DFT results

Q: What does r²SCAN+U give for MnVO₄ [Cmmm]?
A: The largest local moment is 2.75 μB, the μ_0M is 0.81 T, the abs(P(E_F)) is 100 % and the energetic preference for ferromagnetism over the lowest-lying alternative ordering is 11 meV per magnetic atom.

Q: What does r²SCAN+rVV10 give for CsCoFeSe₃ [Ama2]?
A: The largest local moment is 3.24 μB, the μ_0M is 0.00 T and the energetic preference for ferromagnetism over the lowest-lying alternative ordering is -301 meV per magnetic atom.

Q: What does r²SCAN+U give for Li₃Fe₂GaO₆ [P3̄m1]?
A: The largest local moment is 4.00 μB, the μ_0M is 0.00 T and the energetic preference for ferromagnetism over the lowest-lying alternative ordering is -2 meV per magnetic atom.

Task: estimate the r²SCAN result for MnRuP [P-62m].
Answer: largest local moment 3.75 μB and abs(P(E_F)) 62 %

Q: What does r²SCAN+rVV10 give for PaPS [P4/nmm] (remark: the magnetic order is undecided)?
A: The largest local moment is 0.50 μB, the μ_0M is 0.13 T, the abs(P(E_F)) is 52 % and the energetic preference for ferromagnetism over the lowest-lying alternative ordering is 4 meV per magnetic atom.

Q: What does r²SCAN+U give for CuVF₈ [P1̄]?
A: The largest local moment is 1.17 μB, the μ_0M is 0.00 T and the energetic preference for ferromagnetism over the lowest-lying alternative ordering is -119 meV per magnetic atom.

Q: What does r²SCAN+U give for K₄Fe₃F₁₂ [R3̄m] (remark: the magnetic order is undecided)?
A: The largest local moment is 4.00 μB, the μ_0M is 0.26 T and the energetic preference for ferromagnetism over the lowest-lying alternative ordering is -47 meV per magnetic atom.
In experiments on it, the net moment is 0.285 μB/atom (at 10 K, by magnetisation and neutron diffraction, on a powder).

Task: estimate the r²SCAN+U result for CuMnO(PO₄) [C2/c].
Answer: largest local moment 3.40 μB, μ_0M 0.40 T and energetic preference for ferromagnetism over the lowest-lying alternative ordering -17 meV per magnetic atom

Q: What does r²SCAN+U give for CrWF6 [R-3]?
A: The largest local moment is 2.36 μB, the μ_0M is 0.00 T and the energetic preference for ferromagnetism over the lowest-lying alternative ordering is -3.6 meV per magnetic atom.

Q: What does r²SCAN+U+rVV10 give for Sr₂Co₂O₅ [Pnma] (remark: the magnetic order is undecided)?
A: The largest local moment is 2.70 μB, the μ_0M is 0.16 T, the abs(P(E_F)) is 79 % and the energetic preference for ferromagnetism over the lowest-lying alternative ordering is -27 meV per magnetic atom.
In experiments on SrCoO2.5 (Ima2), the ordered moment is 3.12 μB (for Co, give or take 0.13, the larger of two, on the octahedral site, at 10 K, by neutron diffraction, on a powder).

Q: What does r²SCAN+rVV10 give for MnBr₂ [Cm]?
A: The largest local moment is 4.44 μB, the μ_0M is 0.36 T and the energetic preference for ferromagnetism over the lowest-lying alternative ordering is -32 meV per magnetic atom.
Measurements on MnBr2 (CdI2 type, P-3m1) find an ordered moment of 5 μB (for Mn).

Task: estimate the r²SCAN result for TbCo₁₂B₆ [R3̄m] (remark: 4f moments left out).
Answer: largest local moment 1.35 μB, μ_0M 0.60 T, abs(P(E_F)) 30 % and energetic preference for ferromagnetism over the lowest-lying alternative ordering 46 meV per magnetic atom
Experiment gives TbCo12B6 (R-3m) a saturation moment per atom of 0.168 μB (4 K, at 2 T).

Task: estimate the r²SCAN result for YbLuMgSi₂ [Cmmm] (remark: the magnetic order is undecided).
Answer: largest local moment 0.33 μB, μ_0M 0.00 T, abs(P(E_F)) 0.0 % and energetic preference for ferromagnetism over the lowest-lying alternative ordering -0.7 meV per magnetic atom

Q: What does r²SCAN give for Ce2GdTh5 [I4mm]?
A: The largest local moment is 7.41 μB, the μ_0M is 0.00 T, the abs(P(E_F)) is 0.0 % and the energetic preference for ferromagnetism over the lowest-lying alternative ordering is -6 meV per magnetic atom.

Task: estimate the r²SCAN result for Li3Mn2Fe3O8 [Pc].
Answer: largest local moment 3.83 μB, μ_0M 0.32 T and energetic preference for ferromagnetism over the lowest-lying alternative ordering -347 meV per magnetic atom

Q: What does r²SCAN+rVV10 give for GdCoZnGa₃ [Cmcm]?
A: The largest local moment is 7.10 μB, the μ_0M is 0.00 T, the abs(P(E_F)) is 0.0 % and the energetic preference for ferromagnetism over the lowest-lying alternative ordering is -14 meV per magnetic atom.

Task: estimate the r²SCAN+rVV10 result for SrCrSiS4 [I-4].
Answer: largest local moment 3.32 μB, μ_0M 0.00 T and energetic preference for ferromagnetism over the lowest-lying alternative ordering -3 meV per magnetic atom

Q: What does GGA-PBE give for CrNb₃N₃ [Pm3̄m]?
A: The largest local moment is 2.35 μB, the μ_0M is 0.41 T, the abs(P(E_F)) is 21 % and the energetic preference for ferromagnetism over the lowest-lying alternative ordering is 84 meV per magnetic atom.

Q: What does r²SCAN+U give for Ba₃CoO₄ [P2₁/m]?
A: The largest local moment is 2.32 μB, the μ_0M is 0.23 T and the energetic preference for ferromagnetism over the lowest-lying alternative ordering is 1 meV per magnetic atom.

Q: What does r²SCAN give for Y₂Fe₉Al₈ [R3̄m]?
A: The largest local moment is 2.41 μB, the μ_0M is 0.76 T, the abs(P(E_F)) is 6 % and the energetic preference for ferromagnetism over the lowest-lying alternative ordering is 12 meV per magnetic atom.

Task: estimate the r²SCAN result for LiCoCrF₆ [P4₂nm].
Answer: largest local moment 2.60 μB, μ_0M 0.00 T and energetic preference for ferromagnetism over the lowest-lying alternative ordering -16 meV per magnetic atom

Task: estimate the r²SCAN result for Pd₂PtCu [P4₂/mmc] (remark: the magnetic order is undecided).
Answer: largest local moment 0.27 μB, μ_0M 0.12 T, abs(P(E_F)) 19 % and energetic preference for ferromagnetism over the lowest-lying alternative ordering 2 meV per magnetic atom

Task: estimate the r²SCAN+U result for K₂MnP₂O₇ [Pmmn].
Answer: largest local moment 4.13 μB, μ_0M 0.00 T and energetic preference for ferromagnetism over the lowest-lying alternative ordering -5 meV per magnetic atom

Q: What does r²SCAN give for K₂CoO₂ [P2₁2₁2₁]?
A: The largest local moment is 2.20 μB, the μ_0M is 0.00 T and the energetic preference for ferromagnetism over the lowest-lying alternative ordering is -40.7 meV per magnetic atom.

Task: estimate the r²SCAN+rVV10 result for KMn2Cd2P3 [R-3m].
Answer: largest local moment 3.99 μB, μ_0M 0.00 T and energetic preference for ferromagnetism over the lowest-lying alternative ordering -250.1 meV per magnetic atom

Q: What does r²SCAN+U give for Na4MgCo2O7 [C2]?
A: The largest local moment is 2.95 μB, the μ_0M is 0.00 T and the energetic preference for ferromagnetism over the lowest-lying alternative ordering is -92 meV per magnetic atom.

Q: What does r²SCAN+U give for LiMn2F5 [I41/amd]?
A: The largest local moment is 4.24 μB, the μ_0M is 0.00 T and the energetic preference for ferromagnetism over the lowest-lying alternative ordering is -11.2 meV per magnetic atom.

Q: What does r²SCAN give for CaFeO3 [Pnma] (remark: the magnetic order is undecided)?
A: The largest local moment is 3.34 μB, the μ_0M is 0.86 T, the abs(P(E_F)) is 3 % and the energetic preference for ferromagnetism over the lowest-lying alternative ordering is 1 meV per magnetic atom.
Measurements on it find an ordered moment of 3.5 μB (for Fe, the larger of two Fe moments, in a spiral model, at 15 K, by neutron diffraction, on a powder).

Q: What does r²SCAN+U+rVV10 give for Cs₂NbVBr₆ [Pmma]?
A: The largest local moment is 2.53 μB, the μ_0M is 0.00 T and the energetic preference for ferromagnetism over the lowest-lying alternative ordering is -144 meV per magnetic atom.

Q: What does GGA-PBE give for AlMo4S8 [F-43m]?
A: The largest local moment is 0.16 μB, the μ_0M is 0.05 T, the abs(P(E_F)) is 75 % and the energetic preference for ferromagnetism over the lowest-lying alternative ordering is 6 meV per magnetic atom.

Q: What does r²SCAN+rVV10 give for FeTaSe₃ [P2₁/m]?
A: The largest local moment is 2.70 μB, the μ_0M is 0.00 T, the abs(P(E_F)) is 0.0 % and the energetic preference for ferromagnetism over the lowest-lying alternative ordering is -140 meV per magnetic atom.

Q: What does r²SCAN give for WMn5B4 [P41212]?
A: The largest local moment is 2.31 μB, the μ_0M is 1.28 T, the abs(P(E_F)) is 34 % and the energetic preference for ferromagnetism over the lowest-lying alternative ordering is 78 meV per magnetic atom.